{"compound": "SnF2", "space_group": "Fm-3m, cubic", "method": "GGA-PBE", "mean atomic volume [Å3/atom]": 17.0, "expt.": "SnF2 (P212121): volume = 18.11 Å³/atom (diffraction)"}
{"compound": "rock-salt PbSe", "space_group": "Fm-3m, cubic", "system": "(111) biaxial strain, ε = -0.5%", "method": "GGA-PBEsol", "total energy per atom referenced to zero strain [meV atom⁻¹]": 0.342, "avg. in-plane stress (+ = tension) [GPa]": -0.367}
{"compound": "Mg2AsCl", "space_group": "R3m, rhombohedral", "system": "(0001) biaxial strain, ε = +3%", "method": "LAK", "calculated lowest direct bandgap [eV]": 0.477}
{"compound": "NbMo3As4", "space_group": "Pm, monoclinic", "system": "(001) biaxial strain, ε = -0.5%", "method": "GGA-PBEsol", "unit cell dimension a [Å]": 5.957, "lattice constant b [Å]": 3.361, "c-axis lattice parameter [Å]": 6.463, "crystallographic density D_x [g/cm3]": 8.733, "mean nearest-neighbour (NN) spacing [Å]": 2.526, "shortest As–neighbor distance in the first coordination shell [Å]": 2.497}
{"compound": "Hf2Ta3N5", "space_group": "R-3m, rhombohedral", "method": "PET-OMat-S (machine-learned potential)", "Hill-averaged shear modulus G_H [GPa]": 85.43, "Young's modulus (Voigt–Reuss–Hill average) [GPa]": 233.1, "elastic stiffness coefficient c11 [GPa]": 399.2, "elastic stiffness coefficient c12 [GPa]": 206.8, "elastic stiffness coefficient c13 [GPa]": 257.5, "elastic stiffness coefficient c33 [GPa]": 338.4}
{"compound": "Ta3Si4As2", "space_group": "C222, orthorhombic", "method": "r²SCAN", "near-Fermi-level density of states (DOS, window half-width ≈ 0.2 eV) [states/eV per atom]": 0.329}
{"compound": "Cd5HgTe6", "space_group": "P3m1, trigonal", "method": "MACE-MPA-0 (machine-learned potential)", "ΔE_f [eV/atom]": -0.44}
{"compound": "CsRbSn2Br6", "space_group": "P4/mmm", "system": "+3% biaxial strain in the (100) plane, other dimensions held", "method": "GGA-PBE", "remark": "doubtful", "total energy per atom referenced to zero strain [meV atom⁻¹]": 10.12}